{"compound": "In3GaO6", "space_group": "R3", "method": "PBE0", "calculated direct band gap [eV]": 3.843}
{"compound": "AlB2N3", "space_group": "Imm2", "system": "+2% biaxial strain in the (010) plane", "method": "DFT-HSE06", "calculated direct band gap [eV]": 4.953}
{"compound": "La4Ti3O12", "space_group": "R-3", "method": "DD-RSH-CAM", "calculated direct band gap [eV]": 5.647, "expt.": "band gap = 3.95 eV (powder, diffuse reflectance onset)"}
{"compound": "Zn4Sn3GeN8", "space_group": "P1", "system": "at 10 GPa", "method": "DFT-HSE06", "calculated direct band gap [eV]": 1.992}
{"compound": "CdHg3ZnSe5", "space_group": "Imm2", "system": "at 8 GPa", "method": "B3PW91", "calculated direct band gap [eV]": 1.014}
{"compound": "Al7As4Sb3", "space_group": "R3m", "method": "GAM", "calculated direct band gap [eV]": 0.365}
{"compound": "tricalcium tungstate (Ca3WO6)", "space_group": "P2_1/c", "method": "r2SCAN+D3(BJ)-ATM", "calculated direct band gap [eV]": 3.869}
{"compound": "In2BiSbS2", "space_group": "Cm", "system": "uniaxially strained by -3% along [010], zero transverse strain", "method": "vdW-DF3-opt2", "calculated direct band gap [eV]": 0.633}
{"compound": "Cs2AgIrCl6", "space_group": "P-3m1", "method": "GW (G₀W₀@HSE06)", "calculated direct band gap [eV]": 4.816}
{"compound": "Ba2NF", "space_group": "R-3m", "system": "at 4 GPa", "method": "evGW0@r2SCAN", "calculated direct band gap [eV]": 1.820}
{"compound": "Y4Se3S3", "space_group": "Pmc2_1", "system": "using the La4Se3S3 cell parameters", "method": "rev-vdW-DF2", "remark": "doubtful: a control may not isolate what it is meant to, or may not be quite as described", "calculated direct band gap [eV]": 1.102}
{"compound": "PbGeSe2", "space_group": "P4/nmm", "system": "using the PbSnSe2 cell parameters", "method": "DFT-HSE06", "calculated direct band gap [eV]": 0.864}
{"compound": "SrCu2O2", "space_group": "I4_1/amd", "method": "r2SCAN+D4", "calculated direct band gap [eV]": 2.075, "expt.": "band gap = 3.3 eV (298 K)"}
{"compound": "CdPbO3", "space_group": "R-3", "system": "using the CdSnO3 cell parameters", "method": "PBE0", "calculated direct band gap [eV]": 2.135}
{"compound": "BaZnOTe", "space_group": "P63mc", "method": "DD-r2SCANH+SOC", "calculated direct band gap [eV]": 3.294}
{"compound": "Ba2IBr3", "space_group": "P-4m2", "method": "DFT-HSE06", "calculated direct band gap [eV]": 5.219}
{"compound": "In4Al3P4As3", "space_group": "R3m", "method": "DFT-PBEsol", "calculated direct band gap [eV]": 0.733}
{"compound": "MgCaZn3Se5", "space_group": "Imm2", "method": "DFT-PBEsol", "calculated direct band gap [eV]": 1.522}
{"compound": "InGa2Al3Sb6", "space_group": "P3m1", "method": "HISS+SOC", "calculated direct band gap [eV]": 0.647, "directionally averaged hole effective mass (harmonic mean) [m₀]": 0.167}
{"compound": "Zr3N2O3", "space_group": "Cmcm", "method": "RS-DDH+SOC", "calculated direct band gap [eV]": 4.478}
{"compound": "ScAlN2", "space_group": "P3m1", "system": "under biaxial strain of -2.4% in the (0001) plane, other dimensions fixed", "method": "MS0", "calculated direct band gap [eV]": 3.351}
{"compound": "Cd6SeS3Te2", "space_group": "C2", "system": "strained +1.2% in shear between [100] and [010]", "method": "CAM-B3LYP", "calculated direct band gap [eV]": 4.080}
{"compound": "Cd2HgSTe2", "space_group": "Imm2", "method": "GW (G₀W₀@HSE06)", "calculated direct band gap [eV]": 0.987}
{"compound": "titanium dibromide (TiBr2)", "space_group": "R3m", "system": "using the TiCl2 cell parameters", "method": "rVV10", "calculated direct band gap [eV]": 1.068}